formula & space group & case & theory & remark & result & measured \\
\hline
HfZrTi2Se8 & - & sheet, -0.5% uniaxial strain in its plane, at right angles to a shortest lattice vector & HSE06 & - & lattice constant a 7.340 Å; lattice constant b 12.64 Å; mean distance to the nearest neighbour 2.581 Å; height between the outermost atoms 3.113 Å; shortest distance from Ti to its first shell of neighbours 2.563 Å; longest distance from Ti to its first shell of neighbours 2.574 Å & - \\
triclinic C5H10N2NiO8 & No. 2 & - & r2SCAN+rVV10 & - & lattice constant a 6.035 Å; lattice constant b 7.563 Å; lattice constant c 10.68 Å; density 2.006 g/cm³; mean distance to the nearest neighbour 1.137 Å; shortest distance from Ni to its first shell of neighbours 2.009 Å & a = 6.109, b = 7.691, c = 10.741 Å (single crystal, 200 K, single-crystal X-ray diffraction, on the paper's own axes) \\
trigonal PdAu3Sn6 intermetallic & No. 156 & - & r2SCAN & - & lattice constant a 4.551 Å; lattice constant c 13.19 Å; density 9.896 g/cm³; mean distance to the nearest neighbour 2.805 Å; shortest distance from Pd to its first shell of neighbours 2.719 Å; longest distance from Pd to its first shell of neighbours 2.913 Å & - \\
orthorhombic ZrPdSi (zirconium palladium silicide) & No. 62 & at 2 GPa & r2SCAN & - & lattice constant a 6.607 Å; lattice constant b 3.885 Å; lattice constant c 7.586 Å; density 7.700 g/cm³; mean distance to the nearest neighbour 2.568 Å; shortest distance from Si to its first shell of neighbours 2.476 Å & ZrPdSi (Pnma): a = 6.59, b = 3.89, c = 7.57 Å (quoted from experiment, on the paper's own axes) \\
monoclinic C4H10Se & No. 4 & at 4 GPa & rVV10 & - & lattice constant a 4.939 Å; lattice constant b 4.691 Å; lattice constant c 9.973 Å; density 1.996 g/cm³; mean distance to the nearest neighbour 1.148 Å; shortest distance from Se to its first shell of neighbours 1.490 Å & - \\
tetragonal indium(II) selenide (InSe) & No. 139 & +1% biaxial strain in the (001) plane & r2SCAN & - & lattice constant a 4.215 Å; lattice constant c 11.45 Å; density 6.325 g/cm³; mean distance to the nearest neighbour 2.636 Å; shortest distance from Se to its first shell of neighbours 2.636 Å; longest distance from Se to its first shell of neighbours 3.355 Å & unstrained InSe (phase not stated): density = 5.55 g/cm³ \\
orthorhombic Sr2Fe2O5 (strontium iron oxide) & No. 57 & +1.6% uniaxial strain along [010] & r2SCAN & - & lattice constant a 5.472 Å; lattice constant b 11.35 Å; lattice constant c 15.76 Å; density 4.979 g/cm³; mean distance to the nearest neighbour 2.036 Å; shortest distance from O to its first shell of neighbours 1.865 Å & Sr2Fe2O5 (Pbcm): a = 5.551 Å (single crystal, 295 K, single-crystal synchrotron X-ray diffraction, on the paper's own axes) \\
Cu4Al3 & Immm & - & r2SCAN & - & lattice constant a 2.963 Å; lattice constant b 3.242 Å; lattice constant c 18.64 Å; density 6.213 g/cm³; mean distance to the nearest neighbour 2.521 Å; shortest distance from Cu to another atom 2.502 Å & Cu4Al3 (ζ): density = 5.6 g/cm³ \\
Mn3Ir4Ga & Pmmm & -1.6% biaxial strain in the (001) plane & PBEsol & doubtful & lattice constant a 3.507 Å; lattice constant b 3.787 Å; lattice constant c 7.815 Å; density 16.05 g/cm³; mean distance to the nearest neighbour 2.578 Å; shortest distance from Ga to its first shell of neighbours 2.581 Å & - \\
cubic argon (Ar) & No. 225 & at 4 GPa & HSE06+D3 & - & lattice constant a 4.784 Å; density 2.423 g/cm³; mean distance to the nearest neighbour 3.383 Å; mean distance from the Ar site to its 12 nearest neighbours 3.383 Å & Ar (solid, Fm-3m) at ambient pressure: density = 1.77 g/cm³ (solid) \\
tetragonal TaWNb2Si4P4 & No. 107 & - & r2SCAN & - & lattice constant a 4.833 Å; lattice constant c 15.31 Å; density 7.306 g/cm³; mean distance to the nearest neighbour 2.541 Å & - \\
orthorhombic Ni2CuAl5 intermetallic & No. 44 & - & r2SCAN & - & lattice constant a 3.645 Å; lattice constant b 3.739 Å; lattice constant c 15.39 Å; density 5.001 g/cm³; mean distance to the nearest neighbour 2.578 Å & - \\